DFT results

crystal  space group  system  functional  remark  result  experimental value
trigonal ordered Rb₀.₅Na₁.₅O  P-3m1  in the unit cell of RbAg₃O₂  DFT (PBE)  doubtful: the gap is so narrow that the bands may be inverted  hole effective mass (harmonic mean over directions) 0.762 m₀  -
cubic RuCoAgAl  F-43m  -  DFT (r2SCAN)  -  net spin moment 0.49 μB/atom  -
Tl2ClBr  P4/mmm  -  HSE06@PBE  -  computed smallest valence-to-conduction band gap at the same k-point 2.698 eV  -
cubic Mg₄VN₄  P-43m  -  MACE-MPA-0 (machine-learned potential)  -  polycrystalline P-wave velocity 8.708 km/s; shear sound speed (polycrystalline) 5.059 km/s; ΘD (elastic) 723.9 K  -
trigonal Ag₃ClBr₂  P-3m1  -  GFN1-xTB (tight binding)  -  Voigt–Reuss–Hill shear modulus 9.17 GPa; VRH-averaged elastic modulus E 26.10 GPa; elastic constant C11 70.98 GPa; elastic constant C12 49.15 GPa; elastic constant C13 52.89 GPa  -
ordered HfSe₁.₅S₀.₅  -  isolated sheet, uniaxial strain εxx = -1.6%, x ∥ shortest lattice vector  revTPSS  -  hole effective mass (harmonic mean over directions) 0.174 m₀  -
rhombohedral CuSbS₂  R3m  in the unit cell of CuSbSe₂  DFT (LDA)  -  computed band gap 0.00 eV  CuSbS2 (Pnma): optical gap 1.4 eV (taken as an indirect edge, at an unstated temperature, by diffuse reflectance, on a powder)
rhombohedral Y₂Ni₃PCl  R3m  -  DFT (PBEsol)  -  E_f -0.68 eV per atom  -
trigonal ordered Mg₀.₂₅Cd₀.₅Zn₀.₂₅Te  P3m1  -  DFT (PBEsol)  -  lowest zone-centre optic mode frequency (negative when imaginary) 23.55 1/cm  -
trigonal Sn₂GeC  P3m1  -  DFT (LDA)  -  computed band gap 0.00 eV  -
rhombohedral LuCuO₂  R-3m  at 1.5 gigapascals  AM05  -  volume 14.3 Å³ per atom  -
cubic Ni₃Au  Pm-3m  -  DFT (PBEsol)  -  elastic constant C12 176.5 GPa; elastic constant C44 110.6 GPa; maximum local spin moment 0.529 μB; Hill-averaged Poisson ratio 0.331; polycrystalline P-wave velocity 4.956 km/s; shear sound speed (polycrystalline) 2.492 km/s  -
monoclinic ordered ScGa₀.₅Al₀.₅O₃  Cm  -  HSEsol  -  computed smallest valence-to-conduction band gap at the same k-point 5.558 eV  -
Li2CdGe  P-6m2  -  DFT (r2SCAN)  -  E_f 0.16 eV per atom  -
rhombohedral ReSTe  R3m  -  PBE+D3(BJ)  -  E_f -0.09 eV per atom  -
monoclinic ordered W₀.₅Mo₀.₅Ge₀.₂₅Si₁.₇₅  Pm  -  DFT (PBE)  -  volume 13.9 Å³ per atom  -